DFT results

[DFT-LDA] S4SnW (R3m): volume = 19.0 Å³ per atom
[DFT-LDA] AlCaIr2Zr (I-4m2): volume = 19.4 Å³ per atom
[r2SCAN meta-GGA] tetragonal O3PbTi, biaxial ε_∥ = +2%, (110) plane: volume = 13.7 Å³ per atom; vs measured: unstrained O3PbTi (P4mm): volume 12.63 Å³/atom (diffraction)
[optB88-vdW] Se2Ti (P2_1/c): volume = 21.4 Å³ per atom; vs measured: Se2Ti (P-3m1): volume 21.60 Å³/atom (diffraction)
[vdW-DF-C09] F6HgRbSc (P312), uniaxial strain ε = -1.2% along [11-20]: volume = 18.6 Å³ per atom
[MACE-MPA-0 (machine-learned potential)] Ni3In2Sb (P6/mmm): volume = 17.5 Å³ per atom
[MACE-MPA-0 (machine-learned potential)] hcp Fe (P63/mmc): volume = 10.1 Å³ per atom; vs measured: Fe (Im-3m): volume 11.78 Å³/atom (diffraction)
[DFT (PBEsol)] Ir2NiCuAl4 (Cmmm): volume = 12.8 Å³ per atom
[OFR2] CGaHfSc2 (P4/mmm): volume = 17.3 Å³ per atom
[r2SCAN meta-GGA] Ag2TiCrS4 (P2/m) (remark: doubtful): volume = 19.6 Å³ per atom
[BEEF-vdW] Au2CdHfSe2Te2 (Fmm2): volume = 31.6 Å³ per atom
[DFT (PBEsol)] Ca2ClN (R-3m): volume = 18.5 Å³ per atom
[PET-OMAD-S (machine-learned potential)] Ag2GeHgS2Se2 (Fmm2): volume = 24.1 Å³ per atom
[DFT (PBEsol)] Br2CaCd (R-3m) (remark: doubtful: two programs disagree under PBEsol): volume = 39.3 Å³ per atom
[DFT (PBEsol)] ordered AlP0.6As0.4 (R3m), biaxial ε_∥ = -1.2%, (0001) plane: volume = 21.0 Å³ per atom
[DFT-LDA] Ba2NbO6Sn (Fm-3m): volume = 14.3 Å³ per atom
[AM05] HgMgSe3Zn (P3m1), biaxial ε_∥ = -2%, (11-20) plane: volume = 25.5 Å³ per atom
[CHGNet 0.3.0 (machine-learned potential)] In5Ga2Sb3As4 (R3m), -2.4% uniaxial strain along [0001]: volume = 30.4 Å³ per atom
[WC] BaCdTe2 (I-4m2): volume = 34.6 Å³ per atom
[PET-OMat-S (machine-learned potential)] Al6Nb2Pt3Ta (Cmmm): volume = 15.8 Å³ per atom
[HSE12s] As2In4NP (R3m): volume = 24.2 Å³ per atom
[HSE06 hybrid DFT] MgHfPtZn (F-43m), +1.5% biaxial strain in the (001) plane: volume = 17.2 Å³ per atom
[r2SCAN meta-GGA] CuGaMg2Se4 (I-42m): volume = 24.0 Å³ per atom
[HSE06 hybrid DFT] CdO6PtSn2 (Cmmm), uniaxial strain ε = -1.5% along [001]: volume = 12.4 Å³ per atom
[DFT (PBEsol)] Al4O7Sr (C2/c), biaxial ε_∥ = -1%, (001) plane: volume = 12.9 Å³ per atom; vs measured: unstrained Al4O7Sr (C2/c): volume 13.03 Å³/atom (diffraction)
[DFT (PBEsol)] RhTa (Pnma): volume = 15.6 Å³ per atom
[SevenNet-l3i5 (machine-learned potential)] B2CoRuY (I-4m2): volume = 13.0 Å³ per atom
[PET-OMat-S (machine-learned potential)] AlMgPd2 (P4/mmm): volume = 15.4 Å³ per atom
[SCAN] β-AgMgSb, biaxial ε_∥ = +1.5%, (100) plane: volume = 22.3 Å³ per atom; vs measured: unstrained AgMgSb (I-4c2): volume 22.27 Å³/atom (diffraction)
[HSE06 hybrid DFT] CrFe2NSc (P4/mmm) (remark: doubtful): volume = 13.5 Å³ per atom
[r2SCAN meta-GGA] AlLa2Y (P4mm): volume = 31.1 Å³ per atom
[DFT (PBEsol)] BaF5Y (P4/mmm): volume = 13.8 Å³ per atom